K3MoAsF5 (space group C2/m) by r²SCAN+U → enthalpy of formation -2.46 eV/atom
NbSCl3 (space group P2/c) by r²SCAN+rVV10 → enthalpy of formation -1.44 eV/atom
CuCd2InSe4 (space group I-4) by HSE06 → calculated lowest direct bandgap 1.02 eV; vs expt.: CuCd2InSe4 (alloy, F-43m): band gap = 1.05 eV
V3W3Os2 (space group Pma2) by the learned potential PET-OMATPES, at its own relaxed structure and not DFT's → MLIP-relaxed volume 14.62 Å³ per atom, formation energy calculated with a machine-learned force field (MLFF) -0.209 eV/atom, machine-learning force field (MLFF) energy above rival phases 32 meV/atom
Gd2MnFeC4 (space group Pm), double counting: fixed, kelvin: 600 by PBEsol+DMFT at 600 K with a fixed double counting → magnetic-ion contribution to the states at the poorer edge of the DMFT gap (0 if there is no gap or a wide band sets it) 0.0 %
YCu3P2 (space group P-3m1) by r²SCAN → volume per atom 14.9 Å³ per atom
V3B2P2 (space group P6_3/mmc), nonmagnetic calculation by r²SCAN → enthalpy of formation -0.86 eV/atom
NaBaAs (space group P4/nmm) by r²SCAN → net spin moment 0.00 μ_B/atom
LiRhO2 (space group Fd-3m) by r²SCAN+rVV10 → enthalpy of formation -1.45 eV/atom
Dy2NiB6 (space group P4/mbm) by PBE → theoretical density 7.74 g cm⁻³, energy above the convex hull of competing phases 51 meV/atom, density of states at the Fermi level 0.28 per eV per atom
NaMgN (space group P4/nmm) by HSE06 → calculated lowest direct bandgap 1.91 eV
ZrIr2Sn2Sb (space group P3m1) by r²SCAN → enthalpy of formation -0.68 eV/atom
Mg2(SO4)(TeO3) (space group P1) by HSE06 → calculated band gap Eg 6.09 eV
NaBa4As3O (space group I4/mcm) by r²SCAN+rVV10 → calculated lowest direct bandgap 1.40 eV
BaSrMnWO6 (space group F-43m) by r²SCAN+U → largest atom-resolved magnetic moment 4.20 μB, saturation magnetisation μ_0M_s 0.00 T, lowest energy among non-FM spin configurations, referenced to FM -11 meV per magnetic atom
orthorhombic thulium cobaltite by PBE (remark: 4f levels left out) → calculated lowest direct bandgap 0.45 eV
V2NiH6 (space group Immm) by r²SCAN → theoretical density 4.87 g cm⁻³, energy above the convex hull of competing phases 35 meV/atom, cohesive energy 3.27 eV/atom, density of states at the Fermi level 0.22 per eV per atom
Sc2Be3Zn (space group P63/mmc) by r²SCAN → bulk elastic modulus 94 GPa
MnFeCo (space group Pnma) by r²SCAN → theoretical density 7.58 g cm⁻³, cohesive energy 4.20 eV/atom, density of states at the Fermi level 0.73 per eV per atom
Zr2NiIn8 (space group P4/mmm), nonmagnetic calculation by r²SCAN → calculated band gap Eg 0.00 eV
Sb6O13 (space group Imm2) by HSE06 → calculated lowest direct bandgap 3.66 eV
TlOH (thallium hydroxide) (space group R-3m) by rev-vdW-DF2 → volume per atom 16.9 Å³ per atom
GdZnAlTe4 (space group Pnma) by r²SCAN+rVV10 (remark: the magnetic order is undecided) → net spin moment 0.00 μ_B/atom
KFe3O5 (space group C2/m) by r²SCAN+U → theoretical density 4.45 g cm⁻³, energy above the convex hull of competing phases 17 meV/atom